Calculated properties

Ni2AuInSb in P3m1 by MACE-MPA-0 (machine-learned potential) => GH 38.73 GPa, Hill-averaged Young's modulus 103.5 GPa, C11 157.4 GPa, C12 95.15 GPa, C13 63.94 GPa, C33 191.1 GPa
TiWO5 in Pm, monoclinic, -2.4% uniaxial strain along [001] by PET-MAD-S 1.6 (machine-learned potential) => volume 11.8 Å3/atom
β-quartz SiO2 by r²SCAN => conduction-band effective mass 0.52 m0 [experiment: SiO2 (amorphous): electron mass 0.5 m_e (film, tunnelling effective mass, thermally grown thin oxide, Fowler-Nordheim tunnelling)]
Na2HgO2 in I4/mmm, tetragonal, +0.8% biaxial strain in the (001) plane by GGA-PBE => cell length a 3.495 Å, c-axis length 13.48 Å, density ρ 5.618 g/cm^3, average nearest-neighbor distance 2.146 Å, shortest center-to-vertex distance in the Hg coordination polyhedron 2.010 Å, longest Hg bond length in the first coordination shell 2.010 Å [experiment: unstrained Na2HgO2 (I4/mmm): a = 3.42 Å]
TaWMoAs3 in P-6m2, hexagonal, on the lattice of TaWMoP3 by GGA-PBEsol => theoretical band-gap energy 0.00 eV
NiAs-type NiTe by revTPSS => DOS within ~0.2 eV of EF 0.629 states/eV per atom, Fermi-surface average of vF 4.765 10⁵ m/s
V4GeSn3 in P2/m, monoclinic by MS2 (remark: doubtful) => magnetic moment per atom 0.17 μB per atom
AgCuIn4 in I422, tetragonal by GGA-PBEsol => lowest zone-center optical phonon frequency (negative if imaginary) 62.65 1/cm
rock-salt LiCl in Fm-3m, cubic by PET-OMat-S (machine-learned potential) => volume 17.0 Å3/atom [experiment: volume 17.00 Å³/atom (diffraction)]
PdPt3Ge2Si2 in Pm, monoclinic by rev-vdW-DF2 => DOS within ~0.2 eV of EF 0.259 states/eV per atom
Cs2Cu2TiSe4 in P4_2/mcm, tetragonal, -1% biaxial strain in the (001) plane by GGA-PBEsol => volume 26.1 Å3/atom [experiment: unstrained Cs2Cu2TiSe4 (P42/mcm): volume 27.08 Å³/atom (153 K, diffraction)]
TiWAl4 in Amm2, orthorhombic by revTPSS (remark: doubtful: it includes the strain energy of another functional's geometry) => formation energy per atom -0.20 eV atom⁻¹